Calculated properties

## FeWO4 in P-1
optPBE-vdW results
N(E) within ~0.4 eV of EF: 0.474 states/eV per atom
electron spin polarization in an energy window around EF: -99.79 %
largest atomic spin magnetic moment: 3.545 μ_B
experiment: FeWO4 (P2/c): ordered moment = 4.75 μB (for Fe, at 30 K, by neutron diffraction, on a powder)

## NbSnSe4, two-dimensional crystal, +3% biaxial strain in its plane
r2SCAN+SOC results
workfunction: 5.7 eV

## AuIn2 in Fm-3m, cubic, +0.75% uniaxial strain along [111]
r²SCAN results
N(E) within ~0.2 eV of EF: 0.332 states/eV per atom
average vF: 12.13 10⁵ m/s
energy relative to the unstrained structure: 0.057 meV atom⁻¹
uniaxial stress (tension positive): 0.264 GPa

## TiNb4C4 in I4/m, tetragonal
PET-MAD-S 1.6 (machine-learned potential) results
wavenumber of the lowest-lying optical phonon at the Brillouin zone centre (negative if imaginary): 184.7 1/cm

## Li3MgRu4Zn4 in Cm
GGA-PBEsol results
Debye temperature from elastic constants: 321.7 K

## fluorite-type PtAl2 in Fm-3m, +2% uniaxial strain along [111], other dimensions held
MACE-MPA-0 (machine-learned potential) results
energy relative to the unstrained structure: 3.680 meV atom⁻¹
uniaxial stress (tension positive): 3.312 GPa

## Ti3MoAl2 in P-3m1, -0.75% uniaxial strain along [0001]
vdW-DF-C09 results
remark: doubtful: the average over energy may be far from the value at the Fermi level itself, and can even change the other way
N(E) within ~0.2 eV of EF: 0.451 states/eV per atom

## SrRu2O6 in P-31m, trigonal
LAK results
formation energy from the elements: -1.7 eV atom⁻¹

## AlPd6Te in P4/mmm, on the lattice of ScPd6Te
HSE results
calculated band gap: 0.0 eV

## WCr2PtC in P4/mmm, tetragonal, -0.5% biaxial strain in the (001) plane
PBEsol+DMFT results
max. long-lived d moment (PM state): 0.740 μ_B
largest instantaneous d-electron local moment: 2.137 μ_B
m*/m_band: 1.613

## PuSi3 in Pm-3m, cubic
GGA-PBEsol results
remark: not the ground state; doubtful
N(E) within ~0.2 eV of EF: 1.563 states/eV per atom

## CrRhPd6 in P4/mmm, tetragonal
MACE-MPA-0 (machine-learned potential) results
mean atomic volume: 15 Å3/atom

## HgCrF6 in R-3, rhombohedral
optPBE-vdW results
calculated band gap: 0.0 eV

## MgO
WC results
calculated lowest direct bandgap: 4.647 eV
experiment: band gap = 7.8 eV (rock-salt, approximate)

## Fe4CoPd2Ni in I4/mmm, tetragonal
GGA-PBEsol results
Hill shear modulus: 89.57 GPa
Young's modulus E in the Hill approximation: 234.8 GPa
C11: 363.8 GPa
C12: 79.60 GPa
C13: 169.5 GPa
C33: 294.9 GPa

## In2AsPS6 in Pmmn, orthorhombic
r²SCAN results
mean atomic volume: 25 Å3/atom

## Heusler Ni2CuSn, -1% biaxial strain in the (111) plane
r²SCAN results
N(E) within ~0.2 eV of EF: 0.510 states/eV per atom
average vF: 6.539 10⁵ m/s
energy relative to the unstrained structure: 2.646 meV atom⁻¹
direction-averaged in-plane stress σip (positive for tension): -3.354 GPa

## ScCr2AlO6 in R3, rhombohedral, +1.6% uniaxial strain along [0001]
LDA+U results
net magnetic moment μ: 0.6 μ_B/atom

## Nb11W in Immm, +0.75% uniaxial strain along [010]
r²SCAN results
N(E) within ~0.4 eV of EF: 1.277 states/eV per atom
energy relative to the unstrained structure: 0.161 meV atom⁻¹
uniaxial stress (tension positive): 0.380 GPa

## Fe6BP2 in P-62m, no spin
AM05 results
remark: doubtful: it includes the strain energy of another functional's geometry
E − EFM (reference started ferromagnetic): 99.84 meV per Fe atom

## SiGe in P-4m2, tetragonal, +1.5% biaxial strain in the (100) plane
AM05 results
median optical transition energy: 3.413 eV
energy relative to the unstrained structure: 5.338 meV atom⁻¹
direction-averaged in-plane stress σip (positive for tension): 2.635 GPa

## ZrRuSi in Pnma, orthorhombic
r²SCAN results
N(E) within ~0.4 eV of EF: 0.434 states/eV per atom

## TiO2(B) in C2/m, monoclinic
CHGNet 0.3.0 (machine-learned potential) results
mean atomic volume: 12 Å3/atom
experiment: TiO2 (P42/mnm): volume = 10.40 Å³/atom (diffraction)

## Ag5Al4 in Immm, orthorhombic, +2.4% biaxial strain in the (010) plane
WC results
N(E) within ~0.2 eV of EF: 0.352 states/eV per atom

## RaCrS2 in P4/nmm, tetragonal, +3% biaxial strain in the (001) plane
GGA-PBEsol results
calculated band gap: 0.0 eV

## antiperovskite FeCo3N, +2.4% uniaxial strain along [110]
LDA (VWN) results
net magnetic moment μ: 1.4 μ_B/atom

## CePtIn2 in Cmcm
MS0 results
remark: doubtful: it includes the strain energy of another functional's geometry
formation energy from the elements: -0.8 eV atom⁻¹

## TlInZn2Bi2 in Cm, monoclinic
PET-OMAD-S (machine-learned potential) results
remark: without LO-TO splitting
maximum zone-center phonon frequency (no LO-TO splitting): 156 1/cm

## Cu6CoNi in P-6m2, hexagonal
rev-vdW-DF2 results
net magnetic moment μ: 0.2 μ_B/atom

## RbGaBiH in P3m1, trigonal
optB88-vdW results
C44: 14.53 GPa
Poisson's ratio from the Hill-averaged bulk and shear moduli: 0.249
longitudinal wave velocity of the polycrystalline aggregate: 2.800 km s⁻¹
polycrystalline shear wave velocity: 1.619 km s⁻¹
Debye temperature from elastic constants: 175.5 K

## Ca2I3Br in P-3m1, trigonal
PET-MAD-S 1.6 (machine-learned potential) results
mean atomic volume: 36 Å3/atom

## Be2Br3I in Cm, monoclinic
HSE06+D3 results
theoretical density: 3.411 g/cc
average nearest-neighbor distance: 2.220 Å
a-axis length: 12.55 Å
cell parameter along the b axis: 5.648 Å
lattice parameter c: 5.923 Å
conventional unit-cell parameter β: 116.8 deg